Computed values

[r²SCAN] Cs2 Nb1 O6 V1 (Pmc2_1, #26), no spin: density = 4.16 g/cm³, cohesive energy = 5.54 eV/atom
[r2SCAN+rVV10] LaLuAs (I4/mmm) (remark: the magnetic order is undecided): net moment = 0.0 μB per atom
[r²SCAN] Bi1 Cl2 O2 Y1 (P4mm, #99): volume = 18 Å³ per atom
[r²SCAN] F6 Li2 Pd1 (P-31m, #162): volume = 10 Å³ per atom [measured: F6 Li2 Pd1 (P21/c): volume = 10.73 Å³/atom (diffraction)]
[r²SCAN] B1 K1 Mg1 O3 (P2_13, #198): volume = 13 Å³ per atom [measured: volume = 13.30 Å³/atom (295 K, diffraction)]
[r2SCAN+rVV10] LaBi (Fm-3m), (100) surface: work function = 3.8 eV
[our DFT code (r2SCAN)] GeO2 grown in a hydrogen ambient (10^0 bar, 1200 °C, anion share 1) with Al at a doping level of 10^15 cm⁻³ and given a post-growth anneal at 1000 °C (remark: hydrogen from H2 or its compound with the anion, whichever gives it the lower chemical potential; an upper limit): log10 of the compensating charge per cm³ = 12
[HSE (33% exact exchange) defect energies with mass action] CuAlS2 doped to 10^17 cm⁻³ with zinc and prepared at a growth temperature of 950 °C, a copper share of 1 and an anion share of 1: log10 of the solubility per cm³ = 20.30, supersaturation = -0.825 eV
[VASP (PBE)] Br-exposed Si(001) with incorporated Bi at Δμ_Br = −0.52 eV: surface energy = 0.827 J/m², clearing potential = -0.938 eV, mean surface stress = -0.115 N/m, distance to a phase boundary = 0.38 eV, segregation energy = -2.27 eV
[r²SCAN] (01-18)-oriented Lu1 N4 Sc3 surface (R-3m, #166): ionization potential = 3.5 eV
[the Hubbard-I limit (on PBEsol, with multiplets scaled as the lanthanides' are)] UAu2In (Fm-3m): f ion's valence in the Hubbard-I limit = 3, energy to bring an electron from the filled bands into the f shell, in the Hubbard-I limit = 4.0 eV
[PET-MAD corrected by r2SCAN, by classical dynamics] Cu9 Se6 Tl2 (P422, #89), element: Cu, temperature: 600, vacancies: 0 (remark: the mean slope of a curved Arrhenius plot): activation energy of Cu's diffusion in the perfect crystal, in dynamics under a potential corrected by DFT = 0.25 eV
[our DFT code (PBEsol)] SiC: 4H-SiC with 3 H added and 1 Si removed, in charge state +1, structure 5352d0: energy from the start = -9.48 eV
[our DFT code (r2SCAN)] BAs grown at 900 °C (anion share 0.5) with Be at a doping level of 10^18.75 cm⁻³ (remark: an upper limit): log10 of the compensating charge per cm³ = 12
[HSE] La1 S3 Sc1 (Pnma, #62): calculated band gap = 2.8 eV
[r2SCAN+rVV10] Cs1 Hf2 In1 O6 (P-1, #2): calculated band gap = 4.3 eV